When rock salt BaTe in Fm-3m (at 3 GPa) is calculated with SCAN, the V/N is 40.5 Å3/atom. When BaTe (Fm-3m) at ambient pressure is measured, the volume is 42.62 Å³/atom (diffraction).

We ran PBEsol on HSE06 bands + SOC on ZnO in F-43m (+2% uniaxial strain along [001]) and found that its electron mobility (directional average, 300 K) is 318.4 cm2/V·s, its electron mobility along the stress direction at 300 K is 318.3 cm2/V·s and its electron mobility μe at 300 K averaged over directions normal to the stress axis is 318.4 cm2/V·s. When unstrained ZnO (zincite, P63mc) is measured, the electron mobility is 200 cm²/(V s) (lattice mobility).

When NaAlSi in P4/nmm is calculated with PBEsol (remark: doubtful), the phonon-induced electrical resistivity parallel to the basal plane at 300 K is 63.57 micro-ohm cm, the phonon-induced electrical resistivity in the c direction at 300 K is 1962 micro-ohm cm, the λ is 0.313 and the electronic mean free path ℓ at 300 K is 7.171 nm. As measured, it has a resistivity of 1660 μΩ cm (tetragonal anti-PbFCl type, in the basal plane, 300 K, electrical transport) and a resistivity of 19700 μΩ cm (tetragonal anti-PbFCl type, along c, 300 K, electrical transport).

We ran PET-OMAD-S (machine-learned potential) on zircon-type ScAsO4 in I41/amd and found that its elastic constant C44 is 80.65 GPa, its Poisson's ratio νH in the Hill approximation is 0.296, its polycrystalline longitudinal sound velocity is 7.449 km/s, its transverse acoustic velocity vT in polycrystalline form is 4.012 km/s and its ΘD (elastic) is 587.7 K.